Simulation summary

Calculations on NaMgSb (space group F-43m) with MACE-MPA-0 (machine-learned potential) yield a lowest ω_opt(Γ) (< 0 if imaginary) of 179.5 1/cm.
With SevenNet-0 (machine-learned potential), we obtain for PtPbBiO6 (space group P312) (-1.2% equibiaxial strain in (0001)) a lowest ω_opt(Γ) (< 0 if imaginary) of 59.38 1/cm.
Calculations on PtNiCuAl3 (space group P4mm) with vdW-DF2 yield a mean atomic volume of 14.2 Å^3/atom.
With DFT (PBEsol), we obtain for Sn3GeSi (space group R3m) (remark: without LO-TO splitting) an ω_max(Γ) of 353 1/cm.
Calculations on Sc4NS3 (space group Cmmm) with TM yield a near-Fermi-level density of states (DOS, window half-width ≈ 0.2 eV) of 0.365 states/eV per atom.
Calculations on Ba3SrNb2O9 (space group P-3m1) (biaxially strained by -4.5% in the (10-10) plane, cell otherwise fixed) with SevenNet-0 (machine-learned potential) yield an E_strained − E_unstrained of 45.33 meV atom⁻¹ and an average in-plane stress (tensile positive) of -11.38 GPa.
Calculations on MgTiN2 (space group I41/amd) (on the lattice of MgTaN2) with LDA (VWN) yield a near-Fermi-level density of states (DOS, window half-width ≈ 0.2 eV) of 0.027 states/eV per atom.
Calculations on MnP-type IrSi with DFT (PBEsol) yield a calculated density of 13.03 g/cm³, a mean NN distance of 2.411 Å, a lattice parameter a of 5.532 Å, a b lattice parameter of 3.243 Å, a c-axis lattice parameter of 6.261 Å and an Ir-site bond length averaged over the 10 nearest neighbours of 2.649 Å. In the lab, IrSi (Pnma) shows a density of 13.067 g/cm³ (MnP type, X-ray density) and a = 5.558, b = 3.211, c = 6.273 Å (diffraction, on the paper's own axes).
Calculations on HfSnO4 (space group C2/c) (+0.75% equibiaxial strain in (100)) with r2SCAN meta-GGA yield a lattice parameter a of 6.845 Å, a b lattice parameter of 10.63 Å, a c-axis lattice parameter of 5.085 Å, a calculated density of 8.730 g/cm³, a mean NN distance of 2.030 Å and a minimum first-shell coordination distance d_min of O of 1.999 Å.
With r2SCAN meta-GGA, we obtain for NaRa2O6Br (space group Fm-3m) (-1% equibiaxial strain in (001)) a lowest ω_opt(Γ) (< 0 if imaginary) of 93.40 1/cm.
Calculations on VWSe2Te2 (space group P-6m2) with HSE06 hybrid DFT (remark: doubtful) yield a calculated band gap Eg of 0.57 eV.
With r2SCAN meta-GGA, we obtain for B3As2Sb (space group P3m1) (-2.25% biaxial strain in the (10-10) plane) (remark: without LO-TO splitting) an ω_max(Γ) of 739 1/cm.
Calculations on Rb4SSe (space group P4/mmm) (lattice fixed to that of K4SSe) with HSE06 hybrid DFT yield a calculated band gap Eg of 3.11 eV.
Calculations on BaSrO4 (space group Cmmm) with DFT (PBEsol) (remark: without LO-TO splitting) yield an ω_max(Γ) of 931 1/cm.
Calculations on CaTa2O6 (space group P4/mmm) with r2SCAN meta-GGA (remark: doubtful) yield a hole effective mass (harmonic mean over directions) of 1.498 m₀.
With DFT (PBEsol), we obtain for Mg5InZn (space group P4/mmm) a calculated band gap Eg of 0.00 eV.
With DFT (PBEsol), we obtain for ZrTaSi (space group P4/nmm) a mean atomic volume of 17.7 Å^3/atom.
Calculations on CaSn2Se3 (space group Immm) with SG4 yield a hole effective mass (harmonic mean over directions) of 0.137 m₀.
Calculations on As3AlN3P (space group P3m1) with DFT-LDA yield a calculated band gap Eg of 0.00 eV.
With MACE-MPA-0 (machine-learned potential), we obtain for Hf4CO3 (space group P4/mmm) (remark: without LO-TO splitting) an ω_max(Γ) of 447 1/cm.
Calculations on CaSnO2S (space group P4mm) with RPA@r²SCAN yield a ΔHf of -2.15 eV per atom.
Calculations on Hf2PdCu (space group P4/mmm) with r2SCAN meta-GGA yield a ΔHf of -0.36 eV per atom.
Calculations on Y5Zn (space group P4/mmm) with r2SCAN meta-GGA yield a mean atomic volume of 29.9 Å^3/atom.
Calculations on V3Zn (space group Cmmm) with SevenNet-l3i5 (machine-learned potential) yield a Voigt–Reuss–Hill shear modulus of 45.70 GPa, an aggregate Young's modulus Y (VRH) of 121.8 GPa, a νH of 0.333, a vL (polycrystal) of 5.229 km/s, an isotropic aggregate VS of 2.619 km/s and a Debye temperature derived from elastic moduli of 366.5 K.